zinc-blende indium antimonide in F-43m, No. 216 / B3LYP / TO phonon at Γ 166 cm⁻¹ [experiment: zone-centre TO phonon 179 cm⁻¹ (single crystal, 298 K, substrate, Raman scattering)]
scheelite-type potassium periodate / LDA / static dielectric constant 6.6 [experiment: static permittivity 5.09 (scheelite structure, polycrystal, 298 K)]
1T-TiS2 in P-3m1 / PBE0 / lattice constant a 3.412 Å / lattice constant c 6.548 Å [experiment: a = 3.4 Å (powder X-ray diffraction)]
fluorite ceria / HSEsol / calculated band gap 3.69 eV [experiment: band gap 3.2 eV (approximate value)]
PbFe12O19 in P63/mmc / r²SCAN+rVV10 / cohesive energy 5.32 eV per atom
anglesite (lead sulfate) in Pnma, No. 62 / r²SCANh / lattice constant a 8.446 Å / lattice constant b 5.412 Å / lattice constant c 6.973 Å [experiment: a = 8.48 Å (synchrotron powder XRD, on the paper's own axes)]
C-type scandium oxide / vdW-DF2 / elastic constant C33 256 GPa / elastic constant C44 82.8 GPa / elastic constant C66 82.8 GPa
orthorhombic cesium sulfate in Pnma, No. 62 / rVV10 / volume 20.0 Å³/atom [experiment: volume 20.13 Å³/atom (diffraction)]
antifluorite lithium sulfide in Fm-3m, No. 225 / LAK / formation energy -1.51 eV/atom [experiment: formation enthalpy -441.4 kJ/mol (298 K)]
olivine-type cadmium orthogermanate in Pnma, No. 62 / MS2 / lattice constant a 11.198 Å / lattice constant b 6.581 Å / lattice constant c 5.219 Å [experiment: a = 11.12, b = 6.57, c = 5.19 Å (diffraction, on the paper's own axes)]
orthorhombic CdEuGeS4 in Ama2, No. 40, structure from r2SCAN relaxation / r²SCAN with independent particles and HSE06's gap, where absorption reaches 1 per μm / calculated optical gap 2.17 eV [experiment: band gap 2.5 eV (orthorhombic)]
L12 Ni3Fe / optB88-vdW / spin moment of Fe 2.88 μB / spin moment of Ni 0.67 μB [experiment: ordered moment 2.75 μB (for Fe, neutron diffraction), ordered moment 0.62 μB (Cu3Au type (L1_2), for Ni, 298 K, neutron diffraction and magnetization)]
CeAl2 in Fd-3m / PBE / magnetic moment 0.30 μB/atom
niobium iron antimonide half-Heusler / r²SCAN+rVV10 / bulk modulus 184 GPa
zircon dysprosium vanadate, structure from r2SCAN relaxation / r²SCANh (remark: 4f levels left out) / calculated band gap 4.20 eV [experiment: band gap 3.65 eV (powder, diffuse reflectance)]
zircon-type yttrium chromate(V) / r²SCAN+U / formation energy -2.79 eV/atom